Computed values

Task: estimate the PET-OMAD-S (machine-learned potential) result for AlMg₆Zn (#123).
Answer: volume 20.1 Å³ per atom

Q: What does PET-MAD-S 1.6 (machine-learned potential) give for S₂Se₃TeZn₆ (#6)?
A: The volume is 22.6 Å³ per atom.

Q: What does r2SCAN+D4+SOC give for Cl₂F₃ISi (#64) (pressurized to 0.5 GPa)?
A: The volume is 21.7 Å³ per atom.

Task: estimate the SevenNet-l3i5+D3(BJ) (machine-learned potential) result for C₄₆H₂₆Br₆N₈O₁₂ (#2).
Answer: volume 11.1 Å³ per atom

Task: estimate the r2SCAN result for CuIr₃Pd₂ (#164) (pressurized to 3 GPa).
Answer: volume 13.9 Å³ per atom

Task: estimate the PET-OMAD-S+D3(BJ) (machine-learned potential) result for KBe2F5 (C2).
Answer: volume 12.7 Å³ per atom

Task: estimate the PET-OMat-S (machine-learned potential) result for AgHfPd₆ (#65) (P4/mmm-ordered).
Answer: volume 16.1 Å³ per atom

Task: estimate the r2SCAN result for CaRu2BGe2 (P4/mmm).
Answer: volume 15.8 Å³ per atom

Task: estimate the MACE-MPA-0 (machine-learned potential) result for Ti3Cu2Ga3 (P-62m).
Answer: volume 15.1 Å³ per atom

Q: What does PBEsol give for CuNb₂ (#194) (pressurized to 20 GPa)?
A: The volume is 14.2 Å³ per atom.

Task: estimate the HSE06 result for SeSn₃Te₂ (#155).
Answer: volume 30.1 Å³ per atom

Task: estimate the LDA result for Na2LiPSe4 (I-4).
Answer: volume 23.4 Å³ per atom

Task: estimate the r2SCAN result for ordered NaIn₀.₅Ga₀.₅Te₂ (#121).
Answer: volume 36.1 Å³ per atom

Q: What does LAK give for MoIr3Pt4 (I4/mmm)?
A: The volume is 15.4 Å³ per atom.

When unstrained Nb2Se3 (P21/m) is measured, the volume is 20.02 Å³/atom (diffraction).
Q: What does PBEsol+D3(BJ)-ATM give for Nb₂Se₃ (#11) (ε_biax = +2.4% in the (100) plane)?
A: The volume is 19.4 Å³ per atom.

Task: estimate the HSE06+D3 result for CSe (#198) (remark: doubtful: two programs disagree under rev-vdW-DF2).
Answer: volume 36.7 Å³ per atom